Within HSE06, SiGe (P4122) is found to have an atomic volume of 21.3 Å3/atom.

Mg2Be2ZnTe5 (R3m) was studied in MACE-MPA-0 (machine-learned potential), where its atomic volume equals 22.7 Å3/atom.

Within HSE06+D3, C12H12N2Te2 (P-1) (at 3 GPa) is found to have an atomic volume of 9.8 Å3/atom. Measurements on C12H12N2Te2 (P-1) at ambient pressure find a volume of 11.63 Å³/atom (93 K, diffraction).

Within MACE-MPA-0 (machine-learned potential), Fe9Al2Ga (C2/m) (Immm ordering) is found to have an atomic volume of 12.1 Å3/atom.

Within SevenNet-l3i5 (machine-learned potential), Ru6Co6CuNi3 (Fmm2) is found to have an atomic volume of 12.0 Å3/atom.

Within PBEsol, YSc2In2N5 (R3m) (+1.5% uniaxial strain along [0001]) is found to have an atomic volume of 12.5 Å3/atom.

Within PBEsol, CaLa2Zn6 (P6/mmm) (+0.75% uniaxial strain along [0001]) is found to have an atomic volume of 21.6 Å3/atom.

Al3AuO6 (P-1) was studied in HSE06, where its atomic volume equals 10.0 Å3/atom.